Simulation summary

compound & space group & case & functional & remark & result & observed \\
\hline
Zn6CdS7 & R3m & +5.4% shear strain between [11-20] and [0001] & HSE06 & - & computed E_g (direct) 2.723 eV; energy difference ΔE with respect to the unstrained lattice 5.024 meV per atom; σ_shear 1.439 GPa & - \\
Ga2SrO4 & Fd-3m & on the lattice of SrSc2O4 & r2SCAN & - & computed E_g (direct) 2.298 eV & - \\
In2CaO4 & Cmcm & - & DD-PBE0+SOC & - & computed E_g (direct) 3.904 eV & In2CaO4 (Pnma): band gap 3.2 eV (powder, approximate, RuO2-loaded photocatalyst) \\
TiHfPb2O6 & Imm2 & at 12 GPa & PBEsol & - & computed E_g (direct) 1.564 eV & - \\
PbO & Pmn21 & - & rev-vdW-DF2 & - & computed E_g (direct) 1.824 eV & PbO (P4/nmm): smallest direct gap 2.84 eV (300 K, optical absorption) \\
TiSc2CaO6 & R3 & - & HSE06 & - & computed E_g (direct) 5.244 eV & - \\
GaPSSe3 & P1 & +1.5% biaxial strain in the (001) plane, other dimensions held & HSE06 & - & computed E_g (direct) 2.974 eV & - \\
Ag4LiF5 & I4/m & - & HSE06 & - & computed E_g (direct) 1.693 eV & - \\
Ruddlesden-Popper Ba2SnO4 & I4/mmm & +1% uniaxial strain along [001], other dimensions held & GW (G0W0 from HSE06) & - & computed E_g (direct) 5.349 eV & - \\
Th3P4-type Ti3N4 & - & - & DD-RSH-CAM & - & computed E_g (direct) 0.985 eV & - \\
Na3LiSr2O4 & Cm & - & HSE06 & - & computed E_g (direct) 4.396 eV & - \\
Na2GeBr2Cl2 & Cmmm & - & PBE0 & - & computed E_g (direct) 4.570 eV & - \\
α′-Ga2S3 & Cc & - & M11 & - & computed E_g (direct) 7.835 eV & band gap 3.2 eV \\
TiSiC2 & P-4m2 & +1% uniaxial strain along [001] & LDA (VWN) & - & computed E_g (direct) 0.149 eV & - \\
Cd2MgS3 & P-3m1 & - & AM05 & - & computed E_g (direct) 1.431 eV & - \\
CdPbSSe & P6_3mc & at 1 GPa & r2SCAN+rVV10 & - & computed E_g (direct) 1.733 eV & - \\
Mo3WSe4Te4 & P3m1 & - & r2SCAN+D3(BJ) & - & computed E_g (direct) 0.502 eV & - \\
GeS2 & Fdd2 & -0.8% uniaxial strain along [010] & PBEsol & - & computed E_g (direct) 2.416 eV & - \\
herzenbergite (SnS) & - & - & LDA & - & computed E_g (direct) 1.113 eV & smallest direct gap 1.3 eV (orthorhombic, approximate) \\
MgTe & P4_2/mnm & at 4 GPa & B1WC & doubtful: the result may have an error that comes from the set-up or the analysis & computed E_g (direct) 1.259 eV & MgTe (F-43m) at ambient pressure: band gap 3.6 eV \\
CdLi2GeSe2Te2 & C2 & - & DD-RSH-CAM & - & computed E_g (direct) 2.246 eV & - \\
Cs3FI2 & P-3m1 & - & HSE06 & - & computed E_g (direct) 4.773 eV & - \\
stannite-type SnHgCu2Te4 & - & +0.75% shear strain between [110] and [001] & HSEsol & - & computed E_g (direct) 0.281 eV & - \\
CsRbLi2S2 & P4mm & - & Hartree-Fock & doubtful: the cell isn't fully relaxed & computed E_g (direct) 9.122 eV & - \\
Sr2Ba2P2O & I4/mmm & +2% biaxial strain in the (001) plane, other dimensions held & GW (G0W0 from r2SCAN) & - & computed E_g (direct) 1.577 eV & - \\
Cd3BeSeTe3 & R3m & - & HSE06 & - & computed E_g (direct) 1.364 eV; hole eff. mass (directional harmonic avg.) 0.264 m_0 & - \\
LuScB2O6 & R-3 & +1% uniaxial strain along [0001] & HSE06 & - & computed E_g (direct) 6.568 eV; energy difference ΔE with respect to the unstrained lattice 0.470 meV per atom; uniaxial stress (tension positive) 1.417 GPa & - \\
KMg4Sb3 & P4/mmm & at 2 GPa & HSE06 & - & computed E_g (direct) 1.357 eV & - \\
chalcostibite CuSbS2 & - & +2.4% uniaxial strain along [100] & TPSSh & - & computed E_g (direct) 1.485 eV & unstrained CuSbS2 (Pnma): smallest direct gap 1.6 eV (300 K, optical absorption) \\
Cd3PbSSe3 & Pmm2 & - & DD-PBE0 & - & computed E_g (direct) 2.290 eV & - \\
SnCa6S8 & Fm-3m & - & PBEsol & - & computed E_g (direct) 1.097 eV & - \\
ZnKP & P6_3/mmc & on the lattice of RbZnP & DD-RSH-CAM & - & computed E_g (direct) 1.410 eV & - \\